Computed values

Task: estimate the LDA result for Ga2In3P3As2 (Imm2, orthorhombic) (+0.75% biaxial strain parallel to (010)) (remark: doubtful: the gap is so narrow that the bands may be inverted).
Answer: average electron effective mass 0.03 m_e

Q: What does PBE give for cubic CdF2 (+2% biaxial strain parallel to (111))?
A: The E_strain is 2.436 meV per atom and the mean in-plane normal stress in the tension-positive convention is 1.614 GPa.

As measured, Na3SbO4 (P2/c) has a volume of 12.21 Å³/atom (diffraction).
Q: What does PET-OMat-S (machine-learned potential) give for Na3SbO4 (P-43n, cubic)?
A: The mean atomic volume is 15.7 Å3/atom.

Q: What does r²SCAN give for Al4NPAs2 (Cm, monoclinic) (-1.5% biaxial strain parallel to (001))?
A: The distance from P to its farthest first-shell neighbor is 2.379 angstrom and the ε⊥ (normal to the (001) plane) is 1.185 %.

Task: estimate the PBE result for PdNiSi2 (P21).
Answer: min. Pd–1NN distance 2.437 angstrom and distance from Pd to its farthest first-shell neighbor 3.068 angstrom

Task: estimate the LDA result for NiPdCo2 (Pmmm, orthorhombic).
Answer: net spin moment 1.18 μ_B/atom

Task: estimate the MACE-MPA-0 (machine-learned potential) result for SnMgAs2 (R3m, rhombohedral).
Answer: mean atomic volume 28.7 Å3/atom

Q: What does PBEsol give for V2YLaO6 (P4/mmm, tetragonal)?
A: The net spin moment is 0.24 μ_B/atom.

Q: What does PBEsol give for GaBAs2 (R3m, rhombohedral) (-1% biaxial strain parallel to (10-10))?
A: The lowest ω_opt(Γ) (< 0 if imaginary) is 75.10 cm⁻¹.

Task: estimate the PET-OMAD-S (machine-learned potential) result for IrPtSi2 (Pmn21).
Answer: lowest ω_opt(Γ) (< 0 if imaginary) 58.77 cm⁻¹

Task: estimate the PBEsol result for a two-dimensional (2D) nanosheet of MoSe2 (+2% equibiaxial in-plane strain).
Answer: lowest ω_opt(Γ) (< 0 if imaginary) 165.7 cm⁻¹

Q: What does PBE give for SrBaSb4O12 (P2/m, monoclinic) (-1.5% biaxial strain parallel to (001))?
A: The average electron effective mass is 0.42 m_e.